Calculated properties

compound  space group  system  method  remark  result  measured
(100)-oriented B2 Co2 Mg1 surface  I4/mmm  slab thickness = 5.1 Å  r2SCAN  -  mean distance to the nearest neighbour 2.048 Å; distance between the film's outermost nuclei 3.424 Å; shortest distance between two atoms 1.782 Å  -
Al2 Ga1 N3  Cc  -  evGW@r²SCAN  -  reflectance at 589 nm 11.63 %; refractive index at 589 nm 2.035; extinction coefficient at 589 nm 0.000; refractive index at 193 nm 2.471; extinction coefficient at 193 nm 0.177  Al2 Ga1 N3 (alloy, P63mc): refractive index 2.174 (film, in the basal plane, prism coupling at 632.8 nm)
(100)-oriented Co1 Cr1 Pt2 surface  I4/mmm  slab thickness = 3.7 Å  PBEsol+SOC  not the ground state  magnetic moment 1.56 μB/atom  -
(110)-oriented Co1 Fe1 Ni3 surface  I4mm  slab thickness = 3.5 Å  PBEsol  -  work function 4.90 eV  -
Ta2WCN2  P1  S substituting for N (site 2 of 2), 1 in 12  r²SCAN+rVV10  doubtful: it includes the strain energy of another functional's geometry  substitution energy 3.42 eV  -
As1 Hf1  R3m  neutral hafnium vacancy defect (site 1 of 2), simulation box of 28 atoms  HISS  -  density of states within about 0.4 eV of the Fermi level 0.322 states/eV per atom  -
CaCuSn  Pnma  Pb substituting for Sn, 1 in 8  r2SCAN  -  substitution energy 0.33 eV  -
Cu1 Pt1 Zr4  P4/mmm  -  MS0  -  density of states within about 0.4 eV of the Fermi level 0.693 states/eV per atom  -
(0001)-oriented Co3 Mn1 surface  R3̄m  slab thickness = 3.9 Å  MACE-MPA-0 (machine-learned potential)  -  surface energy 2.03 J/m2  -
L21 UNi₂In  -  -  PET-OMat-S (machine-learned potential)  -  formation energy -0.11 eV/atom  -
Mo3 S6 Se2 V1  Pm  neutral selenium on the sulfur site (site 2 of 6), simulation box of 24 atoms  OFR2  -  density of states within about 0.4 eV of the Fermi level 0.331 states/eV per atom  -
Hf2 Pt1 S3 Se3  -  neutral sulfur vacancy defect (site 2 of 3) in a sheet, simulation box of 27 atoms  HSE06  -  electron affinity 5.48 eV  -
Cu6 In1 Sn1  P6̄m2  -  r2SCAN  -  density of states within about 0.2 eV of the Fermi level 0.297 states/eV per atom  -
La1 Ni9 Y2  C2/m  substitutional cobalt on the nickel site (site 3 of 3), 1 out of 27  PBEsol  -  substitution energy 0.40 eV  -
C1 N7 V2 W6  P3m1  -  SCAN+rVV10  -  density of states within about 0.4 eV of the Fermi level 0.428 states/eV per atom  -
C5 Nb1 Si4  I4̄m2  neutral carbon vacancy defect (site 3 of 3), 50-atom cell, μi = μi(pure element)  PBEsol  -  formation energy 0.25 eV  -